DFT results

Calculations on GaPt2Ti (P6_3/mmc) with DFT (r2SCAN) (remark: without LO-TO splitting) yield a highest optical phonon frequency at Γ of 242 cm^-1. With DFT-PBEsol, we obtain for Ti4N5 (I4/m) (remark: without LO-TO splitting) a highest optical phonon frequency at Γ of 635 cm^-1. With DFT (r2SCAN), we obtain for WP2 (Cmc21) (+2% biaxial strain in the (100) plane) (remark: without LO-TO splitting) a highest optical phonon frequency at Γ of 514 cm^-1. In the lab, unstrained WP2 (Cmc21) shows a highest zone-centre phonon of 550 cm⁻¹ (single crystal, Raman scattering). Calculations on InPS3 (Cmc2_1) with HSE06+D3(BJ) (remark: without LO-TO splitting) yield a highest optical phonon frequency at Γ of 460 cm^-1. With DFT-PBEsol, we obtain for FrOsF6 (R-3m) (remark: without LO-TO splitting) a highest optical phonon frequency at Γ of 663 cm^-1. Calculations on In3ZnAsS4 (P1) with hybrid DFT (HSE06) (remark: without LO-TO splitting) yield a highest optical phonon frequency at Γ of 324 cm^-1. With AM05, we obtain for 2H-Si0.5Ge0.5 (at 4 GPa) (remark: without LO-TO splitting) a highest optical phonon frequency at Γ of 429 cm^-1. In experiments on Si0.5Ge0.5 (diamond-type random alloy, Fd-3m), the highest zone-centre phonon is 490 cm⁻¹ (film, 300 K, Raman scattering). Calculations on MoSSe (Cm) (+2.25% biaxial strain in the (100) plane) with HSE06+D3(BJ) (remark: without LO-TO splitting) yield a highest optical phonon frequency at Γ of 456 cm^-1. In experiments on MoSSe (P3m1), the highest zone-centre phonon is 442 cm⁻¹ (film, 1 layer, 10 K, Raman). Calculations on Mg2Zn3S4Te (R3m) (+0.75% biaxial strain in the (0001) plane) with DFT-PBEsol (remark: without LO-TO splitting) yield a highest optical phonon frequency at Γ of 392 cm^-1. Calculations on NiCr (P4/mmm) with PET-OMat-S (machine-learned potential) (remark: without LO-TO splitting) yield a highest optical phonon frequency at Γ of 279 cm^-1. With DFT-PBEsol, we obtain for PtPbS2Se2 (Imm2) (remark: without LO-TO splitting) a highest optical phonon frequency at Γ of 314 cm^-1. With DFT-PBEsol, we obtain for AuKCs3I2Cl (Pm) (remark: without LO-TO splitting) a highest optical phonon frequency at Γ of 114 cm^-1.